Computed values

We ran PBE0 on Heusler GaNbNi2 (space group Fm-3m, no. 225) and found that its cell volume per atom is 13.0 Å3/atom. We ran r2SCAN on titanite-type CaSi2O5 and found that its cell volume per atom is 10.0 Å3/atom. Experimentally, it has a volume of 10.00 Å³/atom (diffraction). When cesium carbonate (space group P2_1/c, no. 14) is calculated with r2SCAN, the cell volume per atom is 21.2 Å3/atom. In experiments on it, the volume is 21.21 Å³/atom (diffraction). When titanium tetrachloride (space group P2_1/c, no. 14) is calculated with PBE (remark: it relaxed far from the starting structure), the cell volume per atom is 41.8 Å3/atom. As measured, it has a volume of 29.62 Å³/atom (150 K, diffraction). When RbScSe2O6 (space group P6_3mc, no. 186) is calculated with RPBE, the cell volume per atom is 19.4 Å3/atom. When it is measured, the volume is 16.57 Å³/atom (298 K, diffraction). We ran PBE on iron oxychloride (space group Pmmn, no. 59) and found that its cell volume per atom is 18.4 Å3/atom. Experimentally, it has a volume of 16.47 Å³/atom (diffraction). We ran revTPSS on Pb3B3O10N (space group Pnma, no. 62) and found that its cell volume per atom is 13.9 Å3/atom. In the lab, Pb3B3O10N (Pnma) shows a volume of 13.46 Å³/atom (293 K, diffraction). When langbeinite-type thallium cadmium sulfate is calculated with LDA, the cell volume per atom is 14.0 Å3/atom. Experimentally, it has a volume of 14.69 Å³/atom (diffraction). We ran r2SCAN0 on potassium lead chloride (space group P2_1/c, no. 14) (remark: it relaxed far from the starting structure) and found that its cell volume per atom is 27.7 Å3/atom. Measurements on it find a volume of 27.44 Å³/atom (diffraction). We ran PBE0 on omeiite (OsAs2) (space group Pnnm) and found that its cell volume per atom is 16.8 Å3/atom. As measured, it has a volume of 16.82 Å³/atom (diffraction). We ran r2SCAN on hexagonal GaInO3 and found that its cell volume per atom is 11.5 Å3/atom. Experiment gives GaInO3 (P63/mmc) a volume of 11.42 Å³/atom (diffraction). When 1T-chromium ditelluride is calculated with LAK, the cell volume per atom is 29.1 Å3/atom.